Formula; Space group; System; Functional; Remark; Volume [Å³/atom]; experimental value
cubic sodium thiophosphate; -; +3% axial strain in the [111] direction; DFT-PBEsol; -; 20.8; unstrained Na3PS4 (P-421c): volume 21.44 Å³/atom (300 K, diffraction)
OsRuAs4 (osmium ruthenium arsenide); P2/m; -; PET-MAD-S 1.6 (machine-learned potential); -; 17.1; -
CsCl-type HgLa; Pm-3m; -; rSCAN; -; 30.0; volume 28.85 Å³/atom (diffraction)
HgPbSSe; P3m1; -; MACE-MPA-0 (machine-learned potential); -; 33.2; -
ordered Hf0.75Ti0.25C; Pmmm; (001) biaxial strain, ε = -1%; DFT-PBEsol; -; 11.5; -
FeNbO2Se2; P2/m; no spin; rev-vdW-DF2; -; 15.6; -
NaLiTaO2 (sodium lithium tantalum oxide); Cm; -; DFT-PBE; -; 12.8; -
ordered Ga0.5Al0.5P; Pmn21; -; DFT-PBE; -; 21.1; -
gold; -; -; revPBE; -; 18.5; volume 16.96 Å³/atom (diffraction)
PbSi2N4; I-42d; -; DFT-PBE; -; 12.1; -
WSTe; P-6m2; (0001) biaxial strain, ε = +1.2%; DFT (LDA); -; 20.7; -
ordered Ga0.75Al0.25As0.75Sb0.25; Cm; +1.6% axial strain in the [001] direction; PET-OMat-S (machine-learned potential); -; 25.5; -
WSeO6; P4/mmm; -; PET-OMat-S (machine-learned potential); -; 13.6; -
ordered Nb0.8Ta0.2N; R-3m; -; DFT-PBE; -; 10.8; -
SbFe3F12; Im-3m; -; PBE+U; -; 16.4; -
Ga2NP; R3m; -1.6% axial strain in the [0001] direction; DFT (LDA); -; 15.2; -
rock-salt niobium carbide; -; -; DFT-PBEsol; -; 11.0; volume 11.16 Å³/atom (diffraction)
barium hexaboride; Pm-3m; -; DFT-PBEsol; -; 10.9; volume 11.11 Å³/atom (diffraction)
bcc tantalum; -; -; DFT-PBEsol; -; 17.6; volume 18.06 Å³/atom (diffraction)
In3Al3Sb3PAs2; Cm; at 1 GPa; CHGNet 0.3.0 (machine-learned potential); doubtful: it relaxed to a cell whose proportions differ from the given one's by over 8%; 27.7; -
ordered GaSb0.75As0.25; P-43m; -1% axial strain in the [001] direction; DFT-PBEsol; -; 27.0; -
CdCl2-type nickel chloride; -; (0001) biaxial strain, ε = -2%; DFT (LDA); -; 17.6; unstrained NiCl2 (R-3m): volume 20.31 Å³/atom (diffraction)
Ga4PN3; P-43m; -; SevenNet-0 (machine-learned potential); -; 14.1; -
Ca3Hf3Cd2C2; P-4m2; +1.5% biaxial strain in the (001) plane; DFT-PBEsol; -; 21.1; -